At the optB88-vdW level, SrAuSb (P-6m2) shows an atomic volume of 28.9 Å3/atom. In the lab, SrAuSb (P63/mmc) shows a volume of 27.40 Å³/atom (diffraction). According to DFT (PBEsol), Mg2BiAsP2 (P1) has a ΔH<sub>f</sub> of -0.25 eV per atom. According to DFT-LDA, Cs2SnBr3ClI2 (Fmm2) has an electron effective mass m* of 0.22 m_e. At the DFT (PBEsol) level, MgHgSi<sub>2</sub>Sb<sub>4</sub> (I-4) shows a bulk modulus B of 49 GPa. According to HSE06 hybrid DFT, Cd<sub>3</sub>Zn<sub>3</sub>SeTe<sub>5</sub> (P3m1) (external pressure of 1 GPa) has an atomic volume of 30.5 Å3/atom. According to r2SCAN meta-GGA, PbBiO<sub>2</sub>I (I4mm) has an atomic volume of 22.7 Å3/atom. According to HSE06 hybrid DFT, LaLuScAg<sub>3</sub> (I4/mmm) has an atomic volume of 23.5 Å3/atom. At the SCAN level, RbRhTe<sub>2</sub> (R3m) shows an atomic volume of 29.1 Å3/atom. At the PBEsol+DMFT level, PdNiBi (P-62m) shows a largest screened d-shell local moment in the paramagnetic phase of 0.078 μB, a max. instantaneous d moment of 0.941 μB and an effective mass enhancement of 1.262. According to r2SCAN meta-GGA, vacancy-ordered double perovskite K<sub>2</sub>RuBr<sub>6</sub> (remark: doubtful: the run may have ended in a false, metastable or unconverged electronic or spin state) has a frequency of the lowest Γ-point optical mode (negative values denote imaginary frequencies) of -115.9 1/cm. At the r2SCAN+rVV10 level, Au<sub>2</sub>Cu<sub>2</sub>SnIn (I4mm) shows an atomic volume of 17.6 Å3/atom. According to HSE06 hybrid DFT, FrK<sub>2</sub>F<sub>3</sub> (P-3m1) (ε_[0001] = -1.2%, uniaxial) has a frequency of the lowest Γ-point optical mode (negative values denote imaginary frequencies) of 49.65 1/cm. At the LDA (VWN) level, Cs<sub>2</sub>SrZnI<sub>2</sub>Br<sub>4</sub> (I4/mmm) shows a calculated band-gap energy of 2.13 eV. At the DFT (PBEsol) level, Ca<sub>2</sub>Mg<sub>2</sub>SiGe (Pmc2<sub>1</sub>) shows a Voigt–Reuss–Hill shear modulus of 40.25 GPa, an isotropic Young's modulus in the Voigt–Reuss–Hill (VRH) scheme of 95.77 GPa, a VRH Poisson's ratio of 0.190, a v<sub>L</sub> (polycrystal) of 6.103 km s⁻¹, a v<sub>t</sub> (polycrystal) of 3.776 km s⁻¹ and a θ<sub>D</sub> from elastic constants of 439.1 K. According to r2SCAN+D3(BJ), ordered PtSe<sub>1.2</sub>Te<sub>0.8</sub> (P3m1) has a frequency of the lowest Γ-point optical mode (negative values denote imaginary frequencies) of 22.02 1/cm. According to DFT (PBEsol), Rh4Sn3Pb5 (P-43m) has a Voigt–Reuss–Hill shear modulus of 25.51 GPa, an isotropic Young's modulus in the Voigt–Reuss–Hill (VRH) scheme of 70.30 GPa, a highest Gamma-point phonon wavenumber of the calculated cell of 159.6 1/cm, a VRH Poisson's ratio of 0.378, a v<sub>L</sub> (polycrystal) of 3.437 km s⁻¹ and a v<sub>t</sub> (polycrystal) of 1.523 km s⁻¹. At the DFT-LDA level, cubic perovskite RbCaH<sub>3</sub> shows a calculated direct gap E<sub>g</sub>,dir of 2.853 eV. According to DFT (PBEsol), In2AlGaSe4 (C2) (remark: without LO-TO splitting) has an ω<sub>max</sub>(Γ) of 370 1/cm. According to r2SCAN meta-GGA, Y<sub>2</sub>CuAl<sub>3</sub> (P3m1) (remark: doubtful) has a c-axis Drude plasma frequency of 1.523 eV. At the r2SCAN meta-GGA level, CaPdAg<sub>4</sub> (F-43m) (under biaxial strain of +1% in the (111) plane) shows an atomic volume of 19.4 Å3/atom. At the HSE06 hybrid DFT level, BeCuAgGeSe<sub>4</sub> (I-4) shows a ΔH<sub>f</sub> of -0.42 eV per atom. According to optB88-vdW, NaPd<sub>2</sub> (Fd-3m) has a N(E) within ~0.2 eV of E<sub>F</sub> of 0.525 states/eV per atom. At the r2SCAN meta-GGA level, Mg<sub>2</sub>ZrO<sub>4</sub> (Imma) (remark: without LO-TO splitting) shows an ω<sub>max</sub>(Γ) of 673 1/cm. According to HSE03, Sc<sub>2</sub>Zn<sub>2</sub>Sn (Cmmm) (remark: without LO-TO splitting) has an ω<sub>max</sub>(Γ) of 249 1/cm.